Computed values

Task: estimate the DFT (PBE) result for CaZnSeTe in R3m (P = 1.5 GPa).
Answer: V/N 24.9 Å^3/atom

Task: estimate the DFT (PBEsol) result for Sr2ZrSnO6 in P4/mmm (at 6 GPa).
Answer: V/N 13.3 Å^3/atom

Q: What does DFT-LDA give for FeBi in Cmcm (remark: not the ground state)?
A: The V/N is 19.3 Å^3/atom.

Task: estimate the DFT (PBEsol) result for Fe2AlO4 spinel in Fd-3m.
Answer: V/N 10.1 Å^3/atom

Task: estimate the PET-OMat-S (machine-learned potential) result for MoMnN in C2/c.
Answer: V/N 11.0 Å^3/atom

Q: What does MACE-MPA-0 (machine-learned potential) give for Hf3ZrO8 in Cmmm (P = 2.5 GPa)?
A: The V/N is 10.9 Å^3/atom.

Task: estimate the DFT (PBE) result for TiPtSi in F-43m (P = 16 GPa).
Answer: V/N 15.8 Å^3/atom

Task: estimate the CHGNet 0.3.0 (machine-learned potential) result for D019 V3Sn.
Answer: V/N 15.6 Å^3/atom
Experimentally, it has a volume of 15.99 Å³/atom (diffraction).

Task: estimate the DFT (PBEsol) result for Tl2CsScF6 in I4/m (P = 8 GPa).
Answer: V/N 17.0 Å^3/atom

Q: What does DFT (PBEsol) give for orthorhombic barium titanium oxide?
A: The V/N is 12.8 Å^3/atom.
When it is measured, the volume is 12.85 Å³/atom (diffraction).

Q: What does DFT (PBEsol) give for TiGeO4 in Cmmm?
A: The V/N is 9.9 Å^3/atom.

Q: What does DFT (PBE) give for CoPtNi in Imm2?
A: The V/N is 12.6 Å^3/atom.

Task: estimate the r2SCAN meta-GGA result for AgCuNiSn in F-43m.
Answer: V/N 15.1 Å^3/atom

Q: What does DFT (PBE) give for TaNbO5 in Pm (ε_[100] = -2.25%, uniaxial)?
A: The V/N is 14.0 Å^3/atom.

Task: estimate the MACE-MPA-0 (machine-learned potential) result for IrCo2 in P-3m1 (P = 10 GPa) (remark: not the ground state).
Answer: V/N 12.0 Å^3/atom

Task: estimate the SevenNet-l3i5 (machine-learned potential) result for Sc2MnSe4 in Fd-3m (ε_[001] = -1.5%, uniaxial).
Answer: V/N 24.7 Å^3/atom

Q: What does MACE-MPA-0 (machine-learned potential) give for Zr2GeSiTe8 in Pmmm?
A: The V/N is 31.4 Å^3/atom.

Q: What does PET-OMAD-S (machine-learned potential) give for Cs2GeCl3I3 in R3m (ε_[0001] = +0.75%, uniaxial)?
A: The V/N is 36.6 Å^3/atom.

Q: What does PBE+D3(BJ) give for aluminum antimonide (AlSb) in Cmcm?
A: The V/N is 22.7 Å^3/atom.
As measured, AlSb (F-43m) has a volume of 28.86 Å³/atom (diffraction).

Q: What does r2SCAN meta-GGA give for niobium mononitride (NbN) in Fm-3m (P = 4.5 GPa)?
A: The V/N is 10.9 Å^3/atom.
In the lab, NbN (Fm-3m) at ambient pressure shows a volume of 10.50 Å³/atom (diffraction).

Task: estimate the GFN1-xTB (tight binding) result for 14H-SiC in P3m1 (+1.6% biaxial strain in the (0001) plane).
Answer: V/N 11.6 Å^3/atom
Experimentally, unstrained SiC (P3m1) has a volume of 10.35 Å³/atom (diffraction).

Q: What does PET-OMAD-S (machine-learned potential) give for yttrium niobate (YNbO4) in Cmmm (P = 7.5 GPa)?
A: The V/N is 12.6 Å^3/atom.
In the lab, YNbO4 (C2/c) at ambient pressure shows a volume of 12.22 Å³/atom (diffraction).

Q: What does PET-OMAD-S (machine-learned potential) give for ZrTiWSi6 in P2?
A: The V/N is 14.4 Å^3/atom.

Q: What does DFT (PBEsol) give for α-gallia in R-3c (ε_[0001] = -1%, uniaxial)?
A: The V/N is 9.7 Å^3/atom.
Experimentally, unstrained Ga2O3 (C2/m) has a volume of 10.44 Å³/atom (273 K, diffraction).

Q: What does DFT (PBE) give for CoPdSi2Ge2 in R-3m?
A: The V/N is 15.8 Å^3/atom.

Task: estimate the PET-OMat-S (machine-learned potential) result for TaNbC2 in R-3m.
Answer: V/N 11.3 Å^3/atom

Q: What does DFT-LDA give for Pb3SnTe4 in Cmmm?
A: The V/N is 31.7 Å^3/atom.

Task: estimate the DFT (PBEsol) result for AlGa3N4 in P3m1 (ε_[11-20] = -1.5%, uniaxial).
Answer: V/N 11.1 Å^3/atom

Task: estimate the PET-OMAD-S+D3(BJ) (machine-learned potential) result for Mg6SnS4Te3 in Immm (+1% equibiaxial strain in (001)).
Answer: V/N 21.3 Å^3/atom

Q: What does PET-OMat-S (machine-learned potential) give for BaFe2ZrO6 in P4/mmm?
A: The V/N is 12.1 Å^3/atom.

Task: estimate the DFT-LDA result for Hg2GeSe4 in Fmm2.
Answer: V/N 26.6 Å^3/atom
When Hg2GeSe4 (I-4) is measured, the volume is 25.93 Å³/atom (diffraction).

Task: estimate the DFT (PBE) result for fluorite-type cobalt disilicide in Fm-3m.
Answer: V/N 12.9 Å^3/atom
In experiments on it, the volume is 12.87 Å³/atom (diffraction).